At the r2SCAN+rVV10 level, PbCs2GeBr6 (space group P-3m1) shows a calculated bandgap of 2.57 eV. According to HSE06 hybrid DFT, chalcopyrite InGaP2 (space group I-42d) has a calculated bandgap of 2.04 eV. When InGaP2 (phase not stated) is measured, the band gap is 1.8 eV. According to evGW0, BaLi2GeO4 (space group I-42m) has a calculated bandgap of 6.98 eV. According to r2SCAN meta-GGA, PtIrB (space group P-3m1) has a calculated bandgap of 0.00 eV. At the DD-r2SCANH with spin-orbit coupling level, NaPH2Se4 (space group Fdd2) shows a calculated bandgap of 2.77 eV. At the HSE06 hybrid DFT level, SrZnO2 (space group Pnma) shows a calculated bandgap of 3.85 eV. As measured, SrZnO2 (Pnma) has a band gap of 3.95 eV (nanostructure, optical absorption edge). According to HSE06 hybrid DFT, SrSiN2 (space group R-3m) has a calculated bandgap of 1.37 eV. Measurements on SrSiN2 (P21/c) find an optical gap of 4.2 eV (roughly, at an unstated temperature). According to HSE06 hybrid DFT, RbSCN (space group Pbcm) has a calculated bandgap of 5.35 eV.